crystal; space group; case; functional; volume [Å³/atom]; experiment
La4Ac2B2N7; C2/m; -; DFT (LDA); 15.6; -
Li-Mg-Zn compound LiMg2Zn3; P6_3/mmc, #194; -; DFT (r2SCAN); 16.2; -
NaAlSiO4; Pc, #7; nonmagnetic calculation; r2SCAN+rVV10; 14.8; NaAlSiO4 (P32): volume = 13.44 Å³/atom (300 K, diffraction)
Li-Rh compound Li3Rh; P6/mmm, #191; -; r2SCAN+D4; 13.8; -